Calculated properties

## In$_2$AgSb (P4/mmm, tetragonal)
DFT-HSE06 results
volume: 24.7 Å³/atom

## Cs$_3$PbSb$_3$ (Cm, monoclinic)
MACE-MPA-0 (machine-learned potential) results
isotropic shear modulus μ (Hill approximation): 7.25 GPa
E$_{VRH}$: 18.65 GPa
Poisson's ratio from the Hill-averaged bulk and shear moduli: 0.287
polycrystalline longitudinal elastic wave velocity v$_l$: 2.232 km s⁻¹
transverse wave speed c$_T$ in a polycrystalline solid: 1.220 km s⁻¹
elastic Debye temperature θ$_D$: 112.0 K

## cubic perovskite KTaO$_3$, -2% isotropic strain within the (110) plane
DFT (LDA) results
electron effective mass: 0.37 m_e
lab value: KTaO3 (Pm-3m): electron mass 0.5 m_e (density-of-states, degenerate n-type, Schottky barrier tunnelling)

## SnO (Pmn2$_1$, orthorhombic)
r2SCAN+D3(BJ) results
volume: 19.2 Å³/atom
lab value: SnO (P4/nmm): volume 17.48 Å³/atom (diffraction)

## YRh$_2$GaGe (P4/nmm, tetragonal), using the YRh$_2$GaSi cell parameters
AM05 results
theoretical bandgap: 0.00 eV

## Mn2Pb3Se3Te2 (R-3m)
DFT-r2SCAN results
crystallographic density D$_x$: 7.380 g/cm^3
avg. NN distance r$_{NN}$: 2.986 Å
a-axis length: 4.234 Å
c-axis lattice parameter: 53.21 Å
mean distance between the manganese site and the 6 closest atoms: 2.834 Å

## ordered SnSe$_{0.5}$Te$_{0.5}$ (Pmn2$_1$, orthorhombic)
DFT (LDA) results
theoretical bandgap: 0.44 eV

## Ca$_2$AsI (P3m1, trigonal), sheared by +2.25% between the [0001] and [1$\bar{1}$00] axes
GW (G₀W₀@PBE) results
theoretical minimum direct energy gap: 2.963 eV

## cinnabar HgTe, -3.6% [0001] uniaxial strain, lateral dimensions fixed
HSE03 results
strong-absorption edge at α = 10 × 10⁴ cm⁻¹: 2.021 eV
reflectance at 589 nm: 49.55 %
n at 589 nm: 5.608
optical constant k at λ = 589 nm: 0.894
n at 193 nm: 1.092
optical constant k at λ = 193 nm: 1.677
lab value: unstrained HgTe (F-43m): refractive index 3.7

## thortveitite (Sc2Si2O7) (C2/m), at 10 GPa
DFT-r2SCAN results
volume: 11.0 Å³/atom
lab value: Sc2Si2O7 (C2/m) at ambient pressure: volume 11.47 Å³/atom (diffraction)

## Ca$_5$Mg$_4$Al (P4/mmm, tetragonal)
DFT-r2SCAN results
formation enthalpy: -0.11 eV/atom

## TiMoReS$_6$ (P3m1, trigonal), at 2 GPa
DFT-r2SCAN results
net magnetization: 0.08 μB/atom

## CrPt3Te8 (C2/m)
DFT-HSE06 results
net magnetization: 0.23 μB/atom

## ordered HfGa$_{0.75}$Al$_{0.25}$ (Pmm2, orthorhombic)
DFT-r2SCAN results
formation enthalpy: -0.55 eV/atom

## C$_{16}$H$_8$F$_6$O$_6$S$_2$ (P$\bar{1}$, triclinic), at 0.5 GPa
HSE06+D3 results
a-axis length: 5.778 Å
lattice parameter b: 8.461 Å
c-axis lattice parameter: 9.528 Å
crystallographic density D$_x$: 1.904 g/cm^3
avg. NN distance r$_{NN}$: 1.249 Å
min. H–1NN distance: 1.080 Å
lab value: C16H8F6O6S2 (P-1): a = 5.801, b = 8.592, c = 9.705 Å (single crystal, 100 K, single-crystal X-ray diffraction, on the paper's own axes)

## ordered YTa$_{0.5}$Nb$_{0.5}$N$_2$O (Pm, monoclinic)
LAK results
harmonic mean of the directional hole effective masses: 0.946 m_e

## C$_{10}$H$_{12}$Br$_2$CuN$_4$O$_2$ (P$\bar{1}$, triclinic), at 2 GPa
optB86b-vdW results
maximum local spin moment: 0.459 μB

## Y$_2$N (P6$_3$mc, hexagonal)
PET-OMat-S (machine-learned potential) results
formation enthalpy: -1.13 eV/atom

## Ag3Au3O4 (R-3m)
DFT (LDA) results
DOS near E$_F$ (about ±0.2 eV): 0.734 states/eV per atom

## Ti7Fe4Co2 (C2/m)
DFT-r2SCAN results
remark: doubtful
net magnetization: 0.48 μB/atom

## NiGa$_2$ (P4/mmm, tetragonal)
optB88-vdW results
volume: 15.7 Å³/atom

## Co$_2$Ag$_3$Al$_2$ (C2/m, monoclinic), -0.8% isotropic strain within the (001) plane
WC results
DOS near E$_F$ (about ±0.2 eV): 0.688 states/eV per atom

## Pb$_2$SO (Pmma, orthorhombic)
WC results
remark: without LO-TO splitting
highest phonon wavenumber at q = 0 (without LO–TO splitting): 299 cm⁻¹

## C$_{14}$H$_{12}$CoN$_2$O$_{10}$ (P$\bar{1}$, triclinic)
DFT-HSE06 results
theoretical bandgap: 2.74 eV